Crystal; Space group; System; measured; Theory; Remark; Maximum zone-center phonon frequency (no LO-TO splitting) [cm-1]
Al2InNP2; I-4m2, No. 119; +0.75% shear strain between [100] and [001]; -; r²SCAN; without LO-TO splitting; 496
LiCaRuGa3; R3m; +1.5% biaxial strain in the (0001) plane, other dimensions held; -; PET-OMAD-S (machine-learned potential); without LO-TO splitting; 344
TiTa3C2; P3m1; -; -; HISS; without LO-TO splitting; 696
AlBP2; R3m, No. 160; +2% uniaxial strain along [0001]; -; PBEsol; without LO-TO splitting; 684
BiInS3; P21/m; -1.6% biaxial strain in the (010) plane; -; r²SCAN; without LO-TO splitting; 320
AlF6Ni; C2/m, No. 12; on the lattice of PtAlF6; -; r²SCAN+rVV10; without LO-TO splitting; 585
LaYCo; Immm; +1.6% uniaxial strain along [100]; -; HSE06; without LO-TO splitting; 181
Au3Pt2; R-3m, No. 166; -; -; PBEsol; without LO-TO splitting; 167
ordered AlP0.8Sb0.2; I-4m2, No. 119; -; -; r²SCAN; without LO-TO splitting; 461
OPb; Pnma, No. 62; -3% biaxial strain in the (100) plane, other dimensions held; -; r²SCAN+rVV10; without LO-TO splitting; 531
Na2PSe4Tl; I-42m, No. 121; -; -; r²SCAN; without LO-TO splitting; 417
InGa4As5; I-4m2; -; -; GFN1-xTB (tight binding); without LO-TO splitting; 254
Ag2GeTe2Se; Cmc21; on the lattice of Ag2GeTe2S; -; r²SCAN; without LO-TO splitting; 253
Al5Ni; I4/mcm, No. 140; -; -; PBEsol; without LO-TO splitting; 415
AgGa2LiS4; I-42m, No. 121; +2.4% biaxial strain in the (001) plane, other dimensions held; -; PBEsol; without LO-TO splitting; 361
FrGaO2; I-42d, No. 122; -3.6% biaxial strain in the (001) plane; -; PBEsol; without LO-TO splitting; 809
CaMgTe2; R-3m; -; -; HSE06; without LO-TO splitting; 249
Cr2MoVN4; P3m1; -; -; MACE-MPA-0 (machine-learned potential); without LO-TO splitting; 540
B1 InN; -; +3% uniaxial strain along [110]; InN (F-43m): highest zone-centre phonon = 457 cm⁻¹ (film, Raman scattering); SevenNet-l3i5 (machine-learned potential); without LO-TO splitting; 313
Br2Lu2Pb; R-3m, No. 166; -; -; r²SCAN+D3(BJ); without LO-TO splitting; 156
TiGaSi; Cmcm; +2.4% biaxial strain in the (001) plane, other dimensions held; -; SevenNet-0 (machine-learned potential); without LO-TO splitting; 312
ordered In0.75Ga0.25Se0.5S0.5; R3m, No. 160; at 4.5 GPa; -; rVV10; without LO-TO splitting; 295
CrB4; Immm; -0.8% biaxial strain in the (001) plane; -; PET-OMAD-S (machine-learned potential); without LO-TO splitting; 939
CFeMgNi2; P4/mmm, No. 123; -1.5% uniaxial strain along [100], other dimensions held; -; MACE-MPA-0 (machine-learned potential); without LO-TO splitting; 540
ordered Mg0.25Cd0.75S; C2/m, No. 12; -; -; PET-OMat-S (machine-learned potential); without LO-TO splitting; 265
SnGe2SiO8; Immm; -; -; r²SCAN; without LO-TO splitting; 887
wurtzite AsGa; -; +6.75% shear strain between [0001] and [11-20]; AsGa (P63mc): highest zone-centre phonon = 267 cm⁻¹ (nanostructure, Raman scattering at room temperature); PBEsol; without LO-TO splitting; 265
CuNV; P4/nmm, No. 129; at 12 GPa; -; CHGNet 0.3.0 (machine-learned potential); without LO-TO splitting; 564
NaGaSeTe; I212121; -; -; SevenNet-0 (machine-learned potential); without LO-TO splitting; 221
Se2Zr; R3m, No. 160; on the lattice of MoSe2; -; vdW-DF2; without LO-TO splitting; 266
Sn2Se3; R-3m; on the lattice of Sn2Te3; -; LDA; without LO-TO splitting; 174
2-MnP4; -; +2% biaxial strain in the (010) plane, other dimensions held; -; HSE06; without LO-TO splitting; 519